DFT results

[LDA] orthorhombic HgSe (mercuric selenide) in Cmc21: cell volume per atom = 28.1 Å3/atom [lab value: HgSe (F-43m): volume = 28.15 Å³/atom (diffraction)]
[LDA] cubic PdIn2F6 in Fm-3m: formation energy from the elements = -1.62 eV per atom
[HISS] LaAgTe in P4/nmm: calculated band gap = 0.00 eV
[optB86b-vdW] cubic Ir4N in Pm-3m: mean density of states in a window of roughly ±0.2 eV centred on EF = 1.490 states/eV per atom, Hill shear modulus = 64.39 GPa, aggregate Young's modulus Y (VRH) = 180.9 GPa, elastic stiffness c11 = 490.7 GPa, elastic stiffness c12 = 230.6 GPa, elastic stiffness c44 = 38.55 GPa